When Ag$_2$TeCl$_6$ (R$\bar{3}$) ((11$\bar{2}$0) biaxial strain, ε = +1%) is calculated with r2SCAN+D3(BJ), the lattice constant c is 17.22 Å, the density is 4.064 g/cm³, the mean distance to the nearest neighbour is 2.580 Å, the shortest distance from Cl to its first shell of neighbours is 2.558 Å, the longest distance from Cl to its first shell of neighbours is 2.930 Å and the strain normal to the (11-20) plane is -0.814 %.
We ran r²SCAN on Tl$_3$ZnNi$_4$La$_2$ (P$\bar{4}$m2) (remark: doubtful: two programs disagree under PBEsol) and found that its lattice constant c is 9.629 Å.
When In$_3$Cu$_{12}$Fe (P4/mmm) (under uniaxial strain of +3% in the [100] direction) is calculated with GGA-PBEsol, the lattice constant c is 13.96 Å, the density is 9.194 g/cm³, the mean distance to the nearest neighbour is 2.571 Å, the shortest distance from Fe to its first shell of neighbours is 2.458 Å, the longest distance from Fe to its first shell of neighbours is 2.743 Å and the mean transverse strain is -1.205 %.
We ran HSE06 on SiGeS$_4$ (I$\bar{4}$) ((100) biaxial strain, ε = -1%) and found that its lattice constant c is 8.740 Å, its density is 2.745 g/cm³, its mean distance to the nearest neighbour is 2.141 Å, its shortest distance from Si to its first shell of neighbours is 2.123 Å, its longest distance from Si to its first shell of neighbours is 2.126 Å and its strain normal to the (100) plane is 0.458 %.
When stannite CdCu$_2$SiTe$_4$ ((100) biaxial strain, ε = -1.5%) is calculated with HSE06, the lattice constant c is 11.72 Å, the density is 5.791 g/cm³, the mean distance to the nearest neighbour is 2.582 Å, the shortest distance from Cu to its first shell of neighbours is 2.582 Å and the longest distance from Cu to its first shell of neighbours is 2.584 Å. Measurements on unstrained CdCu2SiTe4 (tetragonal, I-42m) find a = 6.12, c = 11.79 Å and a density of 5.8811 g/cm³ (calculated from X-ray cell).
We ran r²SCAN on Bi$_5$Ta$_3$In (P6/mmm) ((10$\bar{1}$0) biaxial strain, ε = -1%) and found that its lattice constant c is 8.905 Å, its density is 10.87 g/cm³, its mean distance to the nearest neighbour is 3.047 Å, its shortest distance from Bi to its first shell of neighbours is 2.881 Å, its longest distance from Bi to its first shell of neighbours is 3.361 Å and its strain normal to the (10-10) plane is 0.589 %.
We ran GGA-PBEsol on wurtzite cadmium sulphide (P6$_3$mc) ((10$\bar{1}$0) biaxial strain, ε = +1%) and found that its lattice constant c is 6.788 Å, its density is 4.793 g/cm³, its mean distance to the nearest neighbour is 2.529 Å, its shortest distance from Cd to its first shell of neighbours is 2.529 Å, its longest distance from Cd to its first shell of neighbours is 2.540 Å and its strain normal to the (10-10) plane is -1.131 %. Experiment gives unstrained CdS (greenockite, P63mc) a density of 4.9 g/cm³ (298 K). Experiment gives unstrained CdS (hexagonal, P63mc) a = 4.136, c = 6.713 Å.
When In$_5$RhSc (P4/mmm) (under uniaxial strain of -0.5% in the [100] direction) is calculated with r²SCAN, the lattice constant c is 7.318 Å, the density is 7.858 g/cm³, the mean distance to the nearest neighbour is 2.847 Å, the shortest distance from In to its first shell of neighbours is 2.727 Å, the longest distance from In to its first shell of neighbours is 3.229 Å and the mean transverse strain is 0.129 %.
When InBi (P4/nmm) (-2.4% biaxial strain in the (100) plane) is calculated with r²SCAN, the lattice constant c is 5.184 Å, the density is 8.745 g/cm³, the mean distance to the nearest neighbour is 3.068 Å, the shortest distance from Bi to its first shell of neighbours is 3.068 Å, the longest distance from Bi to its first shell of neighbours is 3.095 Å and the strain normal to the (100) plane is 2.363 %. In the lab, unstrained InBi (PH4I type (B10), P4/nmm) shows a = 5, c = 4.77 Å.
When C$_{20}$H$_8$Cl$_2$Mn$_2$O$_8$S$_2$ (P$\bar{1}$) is calculated with r2SCAN+rVV10 (remark: doubtful), the lattice constant c is 9.302 Å. Experimentally, it has a = 8.247, b = 8.872, c = 9.558 Å (single crystal, 133 K, single-crystal X-ray diffraction, on the paper's own axes).
We ran r²SCAN on Pb$_5$STe$_4$ (R$\bar{3}$m) ((11$\bar{2}$0) biaxial strain, ε = +2.25%) and found that its lattice constant c is 56.80 Å, its density is 7.703 g/cm³, its mean distance to the nearest neighbour is 3.190 Å, its shortest distance from S to its first shell of neighbours is 3.028 Å, its longest distance from S to its first shell of neighbours is 3.194 Å and its strain normal to the (11-20) plane is -1.610 %.
We ran r2SCAN+D3(BJ) on 2Ha-tantalum diselenide (under uniaxial strain of -3% in the [11$\bar{2}$0] direction) and found that its lattice constant c is 13.01 Å, its density is 8.584 g/cm³, its mean distance to the nearest neighbour is 2.574 Å, its shortest distance from Se to its first shell of neighbours is 2.574 Å, its longest distance from Se to its first shell of neighbours is 2.601 Å and its mean transverse strain is 0.603 %. Experiment gives unstrained TaSe2 (2H, P63/mmc) a density of 8.66 g/cm³. Experiment gives unstrained TaSe2 (P63/mmc) a = 3.437, c = 12.8 Å (powder XRD).
When Au$_6$TaMg (P4/mmm) ((100) biaxial strain, ε = +2.4%) is calculated with r²SCAN, the lattice constant c is 8.586 Å, the density is 16.26 g/cm³, the mean distance to the nearest neighbour is 2.874 Å, the shortest distance from Au to its first shell of neighbours is 2.874 Å, the longest distance from Au to its first shell of neighbours is 3.038 Å and the strain normal to the (100) plane is -3.837 %.
We ran r²SCAN on MoCo4Al5 (P4/mmm) (-1% biaxial strain in the (100) plane) and found that its lattice constant c is 14.95 Å, its density is 6.525 g/cm³, its mean distance to the nearest neighbour is 2.459 Å, its shortest distance from Mo to its first shell of neighbours is 2.749 Å, its longest distance from Mo to its first shell of neighbours is 2.847 Å and its strain normal to the (100) plane is 1.037 %.